Computed values

According to rVV10, C₂₉H₂₃OP (space group Cc, #9) (pressure: 1 GPa) has a computed band gap of 3.4 eV. According to HISS, orthorhombic SrCuO₂ (+2% [010] uniaxial strain, lateral dimensions fixed) (remark: doubtful) has a computed band gap of 1.5 eV. In the lab, unstrained SrCuO2 (Cmcm) shows a band gap of 1.42 eV (single crystal, 300 K, polarized absorption). At the rev-vdW-DF2 level, BTe (space group Fmm2, #42) shows a computed band gap of 1.2 eV. At the PBEsol level, pyrochlore-type indium disilicate shows a computed band gap of 1.9 eV. According to HSE06, magnesium cadmium mercury selenide (Mg₃Cd₂HgSe₆) (space group P3m1, #156) (pressure: 2 GPa) has a computed band gap of 1.7 eV. According to evGW@r2SCAN, monoclinic tungstic oxide (space group P2₁/c, #14) (+3% shear deformation between [010] and [001]) has a computed band gap of 3.0 eV. In the lab, WO3 (P21/c) shows a band gap of 2.8 eV (n-type). According to r2SCAN+rVV10, Cd2ZnS2Te (space group P3m1) (+0.75% uniaxial strain along [1-100]) (remark: doubtful: the gap is so narrow that the bands may be crossed or inverted) has a computed band gap of 0.0 eV. According to PBEsol, Cd3Mg5S4Se4 (space group P3m1) has a computed band gap of 1.3 eV. At the HSE06 level, ordered In₀.₅Al₀.₅S (space group R3̄m, #166) shows a computed band gap of 0.0 eV. According to PBEsol, ordered CuGa₀.₅Al₀.₅Se₂ (space group Aem2, #39) (using the Cu₂InAlSe₄ cell parameters) has a computed band gap of 0.0 eV. Measurements on unstrained CuGa0.5Al0.5Se2 (alloy) find a band gap of 2.21 eV (single crystal, 10 K, from A exciton series, wavelength-modulated reflectivity). At the r2SCAN+D3(BJ) level, cesium tin telluride (CsSnTe₂) (space group I4/mcm, #140) shows a computed band gap of 0.0 eV. According to HSE06, ε-titanium monoxide ((0001) biaxial strain, ε = -0.75%) has a computed band gap of 0.0 eV. According to HSE06, vanadium (V) (space group Im3̄m, #229) ((111) biaxial strain, ε = +2%) has a computed band gap of 0.0 eV. Experiment gives unstrained V (Im-3m) a band gap of 0 eV (a metal, no gap). According to PBEsol0, titanium tin sulfide (TiSn₃S₈) (space group R3̄m, #166) ((112̄0) biaxial strain, ε = +2%) has a computed band gap of 1.9 eV. At the LDA level, C₁₁H₂₀P₂O₃ (space group P1, #1) shows a computed band gap of 3.0 eV. According to PBEsol, NiCo2S4 (space group Fd-3m) (-2% biaxial strain in the (001) plane) has a computed band gap of 0.0 eV. In the lab, unstrained NiCo2S4 (spinel, Fd-3m) shows a band gap of 0 eV (metallic, no gap).